Calculations on HfS in Fm-3m with r2SCAN yield a formation energy of -1.24 eV per atom.

Calculations on hexagonal Al₃Ti₄ in P6/mmm with r2SCAN yield a formation energy of -0.40 eV per atom.

With PBEsol, we obtain for hexagonal AuCaP in P6₃/mmc a formation energy of -0.93 eV per atom.

Calculations on monoclinic Hf₂Te in C2/m with PBEsol yield a formation energy of -0.54 eV per atom.

Calculations on tetragonal PdTeI in P4₂/mmc with r2SCAN+rVV10 yield a formation energy of -0.35 eV per atom.

Calculations on InS in P63/mmc with HSE06+D3 yield a formation energy of -0.63 eV per atom. Measurements on InS (Pnnm) find a formation enthalpy of -138.1 kJ/mol (298.15 K).

Calculations on indium antimonide-I with HSE06+D3 yield a formation energy of -0.12 eV per atom. In the lab, it shows a formation enthalpy of -30.5 kJ/mol.

Calculations on monoclinic GaSbS₄ in P2/m with r2SCAN+rVV10 yield a formation energy of -0.38 eV per atom.